First-principles data

* CaPb3Te4 (space group R-3m, No. 166): r2SCAN formation energy from the elements -0.85 eV atom⁻¹
* Ta5NbC6 (space group C2/m, No. 12): r2SCAN formation energy from the elements -0.68 eV atom⁻¹
* CuAl3As2Se2 (space group P-4m2, No. 115): r2SCANh formation energy from the elements -0.73 eV atom⁻¹
* BaThTe4 (space group C2/m, No. 12): r2SCAN+rVV10 formation energy from the elements -1.48 eV atom⁻¹
* Ba4ZrO6 (space group R-3c, No. 167): r2SCAN formation energy from the elements -3.10 eV atom⁻¹
* MoS5 (space group Cmcm, No. 63): rev-vdW-DF2 formation energy from the elements -0.21 eV atom⁻¹
* β-NaGaO2: HSE06 formation energy from the elements -1.94 eV atom⁻¹
* CaLa2SnN (space group P4/mmm, No. 123): r2SCAN+rVV10 formation energy from the elements -1.18 eV atom⁻¹
* PbZrO3 (space group I4/m, No. 87): r2SCAN formation energy from the elements -2.65 eV atom⁻¹
* InTaS2 (space group P-6m2, No. 187): r2SCAN formation energy from the elements -1.01 eV atom⁻¹
* PbAuO2 (space group P-1): vdW-DF-cx formation energy from the elements -0.65 eV atom⁻¹
* In4As3Te (space group I-42m, No. 121): r2SCAN+rVV10 formation energy from the elements -0.27 eV atom⁻¹
* ordered PbTe0.5S0.5 (space group R-3m, No. 166): r2SCAN formation energy from the elements -0.56 eV atom⁻¹
* CaLa3AlS7 (space group P63, No. 173): HSE06 formation energy from the elements -2.13 eV atom⁻¹
* Hg24Cd7TiSe32 (space group Cm, No. 8): r2SCAN+rVV10 formation energy from the elements -0.35 eV atom⁻¹
* Ta6AlSb (space group Pm-3, No. 200): r2SCAN formation energy from the elements -0.16 eV atom⁻¹
* MgRu5Ga6 (space group Immm, No. 71): r2SCAN formation energy from the elements -0.35 eV atom⁻¹
* Tl2CdGeTe4 (space group I-42m, No. 121): r2SCAN formation energy from the elements -0.35 eV atom⁻¹
* hexagonal Bi2Ge2Te5 (space group P-3m1, No. 164): rev-vdW-DF2 formation energy from the elements -0.16 eV atom⁻¹; vs measured: formation enthalpy -210 kJ/mol (powder, 298 K, EMF of concentration cells)
* BeGeP2 (space group I-42d): r2SCAN formation energy from the elements -0.34 eV atom⁻¹
* ZnAlAsSe (space group R3m, No. 160): r2SCANh formation energy from the elements -0.78 eV atom⁻¹
* Bi2Sb2S3 (space group R-3m, No. 166): r2SCAN+rVV10 formation energy from the elements -0.29 eV atom⁻¹
* CdI2-type MnI2: optB86b-vdW formation energy from the elements -0.42 eV atom⁻¹; vs measured: formation enthalpy -242.8 kJ/mol (298 K)
* Sc2Co21B6 (space group Fm-3m, No. 225): r2SCAN formation energy from the elements -0.19 eV atom⁻¹